Q: What does PBE give for Sc3TiRu4 [Im-3m, no. 229] (remark: doubtful: it includes the strain energy of another functional's geometry)?
A: The energy of mixing from ScRu and TiRu in the Pm-3m structure is 7.439 meV/atom.

Q: What does PBEsol give for Ti2VCN2 [I4/mmm, no. 139]?
A: The volume is 9.1 Å³/atom.

Task: estimate the LDA result for AlB2P2As [I-4m2, no. 119].
Answer: volume 14.6 Å³/atom

Task: estimate the r2SCAN result for L10 PtZn [P4/mmm] (at 2.5 GPa).
Answer: density of states within about 0.2 eV of the Fermi level 0.203 states/eV per atom and mean Fermi velocity 11.94 10⁵ m/s

Q: What does PBEsol give for AlBNP [P3m1, no. 156]?
A: The lattice constant a is 3.155 Å, the lattice constant c is 5.306 Å, the density is 3.005 g/cm³, the mean distance to the nearest neighbour is 1.766 Å, the shortest distance from B to its first shell of neighbours is 1.593 Å and the longest distance from B to its first shell of neighbours is 1.593 Å.

Q: What does PET-OMAD-S (machine-learned potential) give for AgCd [Pm-3m, no. 221] (-1.2% uniaxial strain along [111])?
A: The volume is 18.0 Å³/atom.
Measurements on unstrained AgCd (Pm-3m) find a volume of 18.46 Å³/atom (diffraction).

Q: What does PBE+D3(BJ) give for InAlPAs [P3m1] (-0.75% biaxial strain in the (0001) plane)?
A: The energy relative to the unstrained cell is 1.280 meV/atom and the mean in-plane stress, positive in tension is -1.142 GPa.

Task: estimate the PBE+D3 result for CaBr2 [Fm-3m].
Answer: volume 30.4 Å³/atom
Measurements on CaBr2 (Pnnm) find a volume of 32.74 Å³/atom (diffraction).

Q: What does PBEsol give for rutile tin dioxide?
A: The mean electron effective mass is 0.18 m_e.
Experiment gives it an electron mass of 0.3 m_e (density-of-states).

Task: estimate the PBEsol result for lithium zirconium nitride [P-3m1, no. 164] (-0.8% biaxial strain in the (0001) plane).
Answer: longitudinal speed of sound in a polycrystal 8.280 km/s, transverse speed of sound in a polycrystal 5.215 km/s and elastic Debye temperature 797.1 K

Q: What does PET-OMAD-S (machine-learned potential) give for CaF2-type PtGa2 (+1% biaxial strain in the (110) plane)?
A: The energy relative to the unstrained cell is 1.562 meV/atom and the mean in-plane stress, positive in tension is 1.330 GPa.

Q: What does r2SCAN give for HfZr2N3 [I4/mmm, no. 139]?
A: The volume is 11.9 Å³/atom.

Q: What does HSE06 give for hexagonal diamond silicon (+2.4% uniaxial strain along [11-20], other dimensions held)?
A: The calculated smallest direct gap is 1.400 eV.
In the lab, unstrained Si (diamond, Fd-3m) shows a smallest direct gap of 3.4 eV (approximate).

Q: What does PBEsol give for MgZn2O3 [I-4m2]?
A: The calculated band gap is 1.37 eV.
Experiment gives MgZn2O3 (alloy, P63mc) a band gap of 3.99 eV (film, optical transmission).

Task: estimate the PBEsol result for TiMoGe2 [P4mm, no. 99].
Answer: lowest optical phonon at the zone centre (negative if imaginary) 132.5 cm⁻¹, resistivity from phonons at 300 K (in the basal plane) 11.38 μΩ cm, resistivity from phonons at 300 K (along c) 47.93 μΩ cm, electron-phonon coupling constant λ 0.344 and electrons' mean free path at 300 K 8.178 nm

Task: estimate the PET-OMAD-S (machine-learned potential) result for ZrTa2B6 [R-3m].
Answer: bulk modulus 258 GPa

Task: estimate the AM05 result for fluorite-type platinum dialuminide [Fm-3m, no. 225] (at 3 GPa).
Answer: calculated band gap 0.00 eV
When PtAl2 (Fm-3m) at ambient pressure is measured, the band gap is 0 eV (a metal, no gap).

Task: estimate the PBEsol result for hexagonal lithium phosphide.
Answer: elastic constant C13 3.59 GPa, elastic constant C33 107.2 GPa, elastic constant C44 25.67 GPa, Poisson's ratio (Hill average) 0.164, longitudinal speed of sound in a polycrystal 7.692 km/s and transverse speed of sound in a polycrystal 4.876 km/s

Q: What does PBE+D3(BJ) give for NaCl-type calcium telluride?
A: The calculated band gap is 1.42 eV.
Measurements on it find an optical gap of 4.1 eV.

Q: What does GW (G₀W₀@PBEsol) give for K2Te [Fm-3m]?
A: The calculated band gap is 3.66 eV.

Q: What does PBEsol give for lithium fluoride [Fm-3m, no. 225]?
A: The volume is 8.0 Å³/atom.
As measured, it has a volume of 8.17 Å³/atom (diffraction).

Task: estimate the PBEsol result for hexagonal close-packed osmium (at 6 GPa).
Answer: volume 13.7 Å³/atom
Measurements on Os (P63/mmc) at ambient pressure find a volume of 13.99 Å³/atom (diffraction).

Q: What does PBE+D4 give for lithium nitrate [R-3c, no. 167] (+2.4% biaxial strain in the (0001) plane)?
A: The volume is 10.2 Å³/atom.

Q: What does PBEsol give for Al2PAs [R3m, no. 160]?
A: The elastic Debye temperature is 442.4 K and the hole mass (harmonic mean over directions) is 0.305 m_e.